First-principles data

Calculations on Ba2CN2H2 [P-3m1] with PET-OMat-S (machine-learned potential) yield an E_f of -0.7 eV/atom.

Calculations on zinc diphosphide (ZnP₂) [R3m, no. 160] (+1% biaxial strain in the (11-20) plane) with HSE yield a calculated bandgap of 0.0 eV. As measured, unstrained ZnP2 (P41212) has a band gap of 2.21 eV (optical spectra).

Calculations on NbNi₃Si₂ [C2/m, no. 12] with GGA-PBEsol yield a density of electronic states g(E) within roughly 0.4 eV on either side of the Fermi level of 0.645 states/eV per atom.

Calculations on CuCdGaS₃ [Cc, no. 9] (P1 order with 71% unlike pairs) with GGA-PBEsol yield an E_f of -0.6 eV/atom.

With r²SCAN, we obtain for NbW₃Ni₄Ge₄ [Pm, no. 6] a shortest Ni nearest-neighbour distance of 2.303 Å and a maximum distance from Ni to its first-shell neighbors of 2.369 Å.

With HSE, we obtain for Li₄FeP₂ [Immm, no. 71] a net magnetic moment μ of 0.4 Bohr magnetons per atom.

Calculations on ZrWMo₂S₈ [P6̄m2, no. 187] with HSE06+D3(BJ) yield a density of electronic states g(E) within roughly 0.4 eV on either side of the Fermi level of 0.094 states/eV per atom.

With GFN1-xTB (tight binding), we obtain for Pb4CdTe5 [I4/mmm] (+2% biaxial strain in the (001) plane) an E_strained − E_unstrained of 17.76 meV per atom and a half-trace of the in-plane stress tensor (compression negative) of 4.434 GPa.

Calculations on Rb₅RhTeO₂ [P4/mmm, no. 123] (on the lattice of Rb5RhSeO2) with DD-r2SCANH yield a calculated bandgap of 3.5 eV.

With TM, we obtain for tin selenide (SnSe) [I4/mmm, no. 139] an atomic volume of 28 Å^3/atom. Experiment gives SnSe (Fm-3m) a volume of 27.27 Å³/atom (diffraction).

With MACE-MPA-0 (machine-learned potential), we obtain for K₂Hg₂STeSe [Cm, no. 8] an atomic volume of 34 Å^3/atom.

With DFT-LDA, we obtain for Ca₂Cu₃PdGe₂P₂ [C2, no. 5] a density of electronic states g(E) within roughly 0.2 eV on either side of the Fermi level of 0.268 states/eV per atom.

Calculations on Ba2SrCdTe4 [Cmmm] with PET-OMat-S (machine-learned potential) yield an atomic volume of 40 Å^3/atom.

With GGA-PBEsol, we obtain for MgInCoCl₆ [P312, no. 149] an electron effective mass m* of 1.67 m_0.

With HSE, we obtain for Rb₄Te₃Se [Pm, no. 6] (-1.5% biaxial strain in the (001) plane) an atomic volume of 39 Å^3/atom.

Calculations on RhNi₇ [Fm3̄m, no. 225] with r²SCAN yield a wavenumber of the lowest-lying optical phonon at the Brillouin zone centre (negative if imaginary) of 125.5 cm⁻¹.

Calculations on Sc₂MnNi₂ [Immm, no. 71] with r²SCAN (remark: not the ground state) yield an atomic volume of 16 Å^3/atom.

Calculations on Sr2TeSeV4O16 [C2/m] (+1.5% uniaxial strain along [100]) with HSE yield a calculated minimum direct band gap of 2.561 eV.

With r²SCAN, we obtain for AlGaN₂ [P3̄m1, no. 164] a c33 of 635.3 GPa, a c44 of 167.7 GPa, a Poisson's ratio (Voigt–Reuss–Hill average) of 0.201, a polycrystalline P-wave velocity of 9.404 km/s, a transverse wave speed cT in a polycrystalline solid of 5.752 km/s and an elastic Debye temperature θD of 915.1 K.

With r2SCAN+D3(BJ), we obtain for AlAgF₆ [R3̄, no. 148] (-3% uniaxial strain along [0001]) (remark: doubtful: the average over energy may be far from the value at the Fermi level itself, and can even change the other way) a density of electronic states g(E) within roughly 0.2 eV on either side of the Fermi level of 1.334 states/eV per atom.

Calculations on Bi₃NbO₇ [C222₁, no. 20] (+0.8% biaxial strain in the (010) plane) with GGA-PBEsol yield an electron effective mass m* of 0.60 m_0.

With DD-RSH-CAM, we obtain for Cs₂ThCl₆ [Fm3̄m, no. 225] a calculated bandgap of 8.7 eV.

Calculations on C₁₆H₆F₄N₂O₂ [P2₁/c, no. 14] (at 6 GPa) with HSE06+D3(BJ) (remark: doubtful: the cell isn't fully relaxed; without LO-TO splitting) yield a highest phonon wavenumber at q = 0 (without LO–TO splitting) of 3473 cm⁻¹.

Calculations on Ir₂NiCu₂Al₅ [Cm, no. 8] (+3% biaxial strain in the (010) plane) with r²SCAN yield a maximum distance from Cu to its first-shell neighbors of 2.901 Å and an out-of-plane strain normal to (010) of -1.333 %.